[HSE06] MnGe (P6/mmm), spins alternating (0001) planes: net magnetic moment μ = 0.0 Bohr magnetons per atom; vs measured: MnGe (cubic B20 (FeSi type), P213): saturation moment per atom = 1 μB (ceramic, high-field magnetisation)
[PBEsol] GdMnSi (P4/nmm), (100) biaxial strain, ε = -1%: net magnetic moment μ = 3.1 Bohr magnetons per atom; vs measured: unstrained GdMnSi (PbFCl type, P4/nmm): saturation moment per atom = 1.7 μB (77 K, magnetisation)
[PBEsol] ScRhNiSn (F-43m): electronic density of states near the Fermi level (within about 0.2 eV) = 0.682 states/eV per atom, ⟨vF⟩ = 4.325 10⁵ m/s
[HSE06] ordered Zr2FePtSb0.5As1.5 (C2), (100) biaxial strain, ε = -4.5%: computed band gap = 1.5 eV
[MACE-MPA-0 (machine-learned potential)] ZrPd2NiSi4 (Pm): average volume per atom = 15 A^3/atom
[TM] ZrFePb2O6 (Fm-3m): electronic density of states near the Fermi level (within about 0.2 eV) = 0.387 states/eV per atom, spin polarization ratio near the Fermi energy = -100 %, max. atomic spin moment ms = 1.592 μ_B
[PBEsol] NiCo2Pd (P3m1): computed band gap = 0.0 eV
[PBEsol] Fe2OsB3 (R32) (remark: without LO-TO splitting): highest phonon wavenumber at q = 0 (without LO–TO splitting) = 711 cm-1
[MS2] gamma-trititanium pentaoxide (remark: doubtful: it includes the strain energy of another functional's geometry): enthalpy of formation = -3.1 eV per atom; vs measured: Ti3O5 (C2/m): formation enthalpy = -2459.4 kJ/mol (298 K)
[N12] PbGeAs2 (Fdd2) (remark: doubtful: it relaxed to a cell whose proportions differ from the given one's by over 8%): average volume per atom = 26 A^3/atom
[EAM (force field)] AgAu (Pmma): average volume per atom = 17 A^3/atom
[vdW-DF-cx] Ti4AuAsN2 (P-6m2) (remark: doubtful: it includes the strain energy of another functional's geometry): enthalpy of formation = -1.4 eV per atom
[LDA] MgInAlTe4 (I-4): C13 = 26.96 GPa, C33 = 48.49 GPa, C44 = 23.39 GPa, Poisson's ratio from the Hill-averaged bulk and shear moduli = 0.287, isotropic aggregate VP = 3.336 km s⁻¹, polycrystalline transverse sound velocity = 1.825 km s⁻¹
[MACE-MPA-0 (machine-learned potential)] RhSbTe (Pmn21): lowest optical-branch frequency at the BZ center (negative for an imaginary mode) = 85.52 cm-1
[r2SCAN] Zr4MoN5 (R-3m): enthalpy of formation = -1.6 eV per atom
[GFN1-xTB (tight binding)] Mo3S4Se2 (Cm), +3% biaxial strain parallel to (001), zero out-of-plane strain (remark: doubtful: it relaxed to a cell whose proportions differ from the given one's by over 8%): hole effective mass mh* harmonically averaged over directions = 1.230 mₑ, E_strained − E_unstrained = 11.57 meV atom⁻¹, average in-plane normal stress (+ tensile, − compressive) = 3.114 GPa
[MACE-MPA-0 (machine-learned potential)] VMn2GaO6 (R3), (0001) biaxial strain, ε = -0.8%: average volume per atom = 11 A^3/atom
[PBEsol] ordered Sr2Zn0.5Cd0.5O3 (C2/m), under an applied pressure of 2 GPa: computed minimum direct energy gap = 0.888 eV
[SOGGA11] Ta3Ir2 (P4/mmm): enthalpy of formation = -0.5 eV per atom
[r2SCAN] Ru11Si5 (Pm-3m): average volume per atom = 13 A^3/atom
[rev-vdW-DF2] Ge3Se2S (Amm2), -0.8% biaxial strain in the (001) plane: electronic density of states near the Fermi level (within about 0.2 eV) = 0.079 states/eV per atom, E_strained − E_unstrained = 0.792 meV atom⁻¹, average in-plane normal stress (+ tensile, − compressive) = -0.639 GPa
[HSE06] Mg2SiGeP2As2 (P1), P1 order with 58% unlike pairs: average volume per atom = 23 A^3/atom
[r2SCAN] Y2PdZnO6 (R-3): electron effective mass = 2.22 mₑ
[r2SCAN] Tl2CdSiS4 (I-42m): Debye temperature from elastic wave velocities = 167.8 K
[LDA] MnAu6Ag2 (C2/m), +2.4% biaxial strain parallel to (100), zero out-of-plane strain: net magnetic moment μ = 0.5 Bohr magnetons per atom
[PBEsol] Cd6S2SeTe3 (Cm), +2% biaxial strain in the (001) plane: hole effective mass mh* harmonically averaged over directions = 0.128 mₑ, E_strained − E_unstrained = 3.835 meV atom⁻¹, average in-plane normal stress (+ tensile, − compressive) = 1.041 GPa
[r2SCAN] Rh4CuAl3 (Pmmm), at 1.5 GPa: longest Rh bond length in the first coordination shell = 2.989 Å, volume change = -0.689 %
[PET-OMat-S (machine-learned potential)] Co2Pt2NiAl (C2/m): shear modulus (VRH average) = 75.97 GPa, Young's modulus E in the Hill approximation = 201.1 GPa, Poisson's ratio from the Hill-averaged bulk and shear moduli = 0.324, isotropic aggregate VP = 4.791 km s⁻¹, polycrystalline transverse sound velocity = 2.447 km s⁻¹, Debye temperature from elastic wave velocities = 347.6 K
[r2SCAN+rVV10] SbSe2 (Pa-3) (remark: doubtful: it includes the strain energy of another functional's geometry): energy difference ΔE with respect to the C2/m phase = 226.3 meV atom⁻¹
[AM05] Au8Ag (I4/mmm): electronic density of states near the Fermi level (within about 0.2 eV) = 0.270 states/eV per atom
[LDA] ordered MnSe0.5Te0.5 (P3m1) (remark: not the ground state): lowest optical-branch frequency at the BZ center (negative for an imaginary mode) = 40.40 cm-1
[PBEsol+SOC] ReF6 (rhenium(VI) fluoride) (R-3), under an applied pressure of 4 GPa: max. atomic spin moment ms = 0.686 μ_B, magnitude of the largest atomic orbital magnetic moment = 0.398 μ_B